{"formula": "rhombohedral Ga7P3As3Sb", "sg": "R3m", "case": "-1.2% uniaxial strain along [0001]", "xc": "HSE06", "computed direct band gap [eV]": 0.633}
{"formula": "TiVMo6", "sg": "P4/mmm", "xc": "HSE06", "remark": "doubtful: it includes the strain energy of another functional's geometry", "formation energy [eV atom⁻¹]": -0.10}
{"formula": "orthorhombic CoFeMn2Ba2P4", "sg": "C222", "xc": "PET-OMAD-S (machine-learned potential)", "remark": "without LO-TO splitting", "highest optical phonon frequency at Γ [cm-1]": 428}
{"formula": "Ac2SeSBr2", "sg": "P-4m2", "xc": "PET-OMat-S (machine-learned potential)", "remark": "without LO-TO splitting", "highest optical phonon frequency at Γ [cm-1]": 203}
{"formula": "wurtzite magnesium selenide", "xc": "PBEsol", "minimum optical phonon frequency ω_min at the Γ point (imaginary modes negative) [cm-1]": 53.86, "average lattice thermal conductivity at 300 K [W/mK]": 16.11, "in-plane (⊥ c) lattice thermal conductivity at 300 K [W/mK]": 15.23, "phonon thermal conductivity along the c-axis at 300 K [W/mK]": 17.88, "average lattice thermal conductivity of the isotopically pure crystal at 300 K [W/mK]": 17.20}
{"formula": "MgZn5S5Se", "sg": "Cm", "xc": "PBEsol", "hole effective mass mh* harmonically averaged over directions [m₀]": 0.385, "Hill-averaged shear modulus GH [GPa]": 29.47, "polycrystalline Young's modulus (Hill) [GPa]": 77.81, "isotropic Poisson ratio (VRH)": 0.320, "longitudinal sound speed in the polycrystalline material [km/s]": 5.253, "transverse wave speed cT in a polycrystalline solid [km/s]": 2.702}
{"formula": "orthorhombic V3ZrC4", "sg": "Pmmm", "xc": "HSEsol", "average DOS within approximately ±0.2 eV of the Fermi level [states/eV per atom]": 0.319}
{"formula": "hexagonal BeNaP", "sg": "P-6m2", "xc": "PBEsol", "formation energy [eV atom⁻¹]": -0.43}
{"formula": "tetragonal InPd5Ge", "sg": "P4/mmm", "xc": "vdW-DF3-opt2", "average DOS within approximately ±0.2 eV of the Fermi level [states/eV per atom]": 0.315}
{"formula": "tetragonal Si2GeC", "sg": "P-4m2", "xc": "PBEsol", "remark": "doubtful: the cell and its end members may not have kept one structure", "mixing energy relative to SiC and SiGe in the F-43m structure [meV/atom]": 406.9}
{"formula": "monoclinic AlGaS2Se", "sg": "Cm", "case": "+1% biaxial strain in the (100) plane, other dimensions held", "xc": "PBEsol", "total (electronic + ionic) dielectric constant": 9.4}
{"formula": "orthorhombic ordered Ta1.5Nb2.5Au", "sg": "Amm2", "xc": "r2SCAN", "mass per unit volume [g/cm3]": 13.07, "⟨dNN⟩ [Å]": 2.816, "a [Å]": 3.473, "lattice parameter b [Å]": 4.433, "c-axis lattice parameter [Å]": 23.13, "mean Ta–neighbor distance (14 nearest neighbors) [Å]": 3.046}
{"formula": "monoclinic MoVSiGe3", "sg": "Cm", "xc": "PBEsol", "longitudinal sound speed in the polycrystalline material [km/s]": 6.774, "transverse wave speed cT in a polycrystalline solid [km/s]": 4.204, "Debye characteristic temperature from elastic data [K]": 570.8}
{"formula": "tetragonal AuAg2", "sg": "I4/mmm", "case": "+1% biaxial strain in the (001) plane", "xc": "HSE06", "volume per atom [Å³ per atom]": 17.7}
{"formula": "C49 TiSi2", "sg": "Cmcm", "case": "+4.5% uniaxial strain along [001]", "xc": "HSE06", "computed band gap Eg [eV]": 0.00, "experiment": "unstrained TiSi2 (C49, Cmcm): band gap 0 eV (metallic, no gap)"}
{"formula": "L12 AlCo3", "xc": "PBEsol", "average DOS within approximately ±0.4 eV of the Fermi level [states/eV per atom]": 1.475, "spin polarization around the Fermi energy [%]": -65.20, "highest Γ-point phonon frequency of the simulation cell [cm-1]": 374.0, "highest spin magnetic moment among all atomic sites [Bohr magnetons]": 1.317}
{"formula": "trigonal Co6N", "sg": "P-31m", "xc": "r2SCAN-L", "formation energy [eV atom⁻¹]": 0.08}
{"formula": "tetragonal MnInP", "sg": "P4/nmm", "xc": "PBEsol", "formation energy [eV atom⁻¹]": -0.20}
{"formula": "hexagonal molybdenum monoarsenide", "sg": "P-6m2", "xc": "N12", "remark": "without LO-TO splitting", "highest optical phonon frequency at Γ [cm-1]": 312}
{"formula": "half-Heusler SnIrTa", "xc": "r2SCAN", "volume per atom [Å³ per atom]": 19.8}
{"formula": "In2S3", "sg": "C2/m", "xc": "r2SCAN+D3(BJ)", "remark": "without LO-TO splitting", "highest optical phonon frequency at Γ [cm-1]": 371, "experiment": "In2S3 (beta, I41/amd): highest zone-centre phonon 368 cm⁻¹ (300 K, Raman)"}
{"formula": "AlLa2", "sg": "C2/c", "xc": "optB88-vdW", "remark": "doubtful: it includes the strain energy of another functional's geometry", "formation energy [eV atom⁻¹]": -0.20}
{"formula": "hexagonal Cu4NiCa", "sg": "P-6m2", "xc": "SevenNet-0 (machine-learned potential)", "c44 [GPa]": 40.91, "isotropic Poisson ratio (VRH)": 0.327, "longitudinal sound speed in the polycrystalline material [km/s]": 4.857, "transverse wave speed cT in a polycrystalline solid [km/s]": 2.464, "Debye characteristic temperature from elastic data [K]": 335.0}
{"formula": "orthorhombic CuBaAs2", "sg": "Cmcm", "xc": "HSE06", "average DOS within approximately ±0.2 eV of the Fermi level [states/eV per atom]": 0.219}